| compound | symmetry | system | method | result | experiment |
|---|---|---|---|---|---|
| AlN | Fm-3m | - | optB86b-vdW | shear modulus (VRH average) 222.7 GPa; VRH Young's modulus 520.0 GPa; elastic stiffness coefficient c11 447.2 GPa; elastic stiffness coefficient c12 167.5 GPa; elastic stiffness coefficient c44 304.2 GPa | AlN (P63mc): shear modulus 131 GPa; AlN (phase not stated): Young's modulus 320 GPa (298 K, sintered engineering ceramic, bending) |
| TaNb2VO10 | Pm | - | r²SCAN | hole effective mass (harmonic mean over directions) 2.658 m0 | - |
| Al2CaO6Zr | P4/mmm | - | PBE | hole effective mass (harmonic mean over directions) 0.778 m0 | - |
| L10 FeNi | P4/mmm | ε_[001] = -0.8%, uniaxial | PBEsol | density of states within about 0.2 eV of the Fermi energy 0.635 states/eV per atom; average band velocity magnitude at EF 4.558 10⁵ m/s; electron spin polarization in an energy window around EF -33.29 %; largest local magnetic moment (spin contribution) 2.537 Bohr magnetons; strain energy Es 0.472 meV atom⁻¹; uniaxial stress (tension positive) -1.746 GPa | unstrained FeNi (alloy, Fm-3m): ordered moment 2.6 μB (for Fe, neutron diffuse scattering) |
| NaSn2As2 | R-3m | +2.4% uniaxial strain along [1-100], other dimensions held | PW91 | density of states within about 0.2 eV of the Fermi energy 0.350 states/eV per atom; strain energy Es 3.221 meV atom⁻¹; uniaxial stress (tension positive) 1.474 GPa | - |
| CdCl2 | - | isolated sheet | rSCAN | CBM depth below vacuum 3.8 eV | - |
| I2Mg | P6_3/mmc | - | PBEsol | crystallographic density Dx 3.821 g/cc; mean nearest-neighbour distance 2.828 Å; lattice constant a 4.991 Å; c-axis lattice parameter 11.20 Å; avg. 1NN shell distance (I site) 2.849 Å | I2Mg (hexagonal, P-3m1): density 4.43 g/cm³ |
| CdLaNi | Pnma | - | PBE | magnetic moment 0.0 μB per atom | - |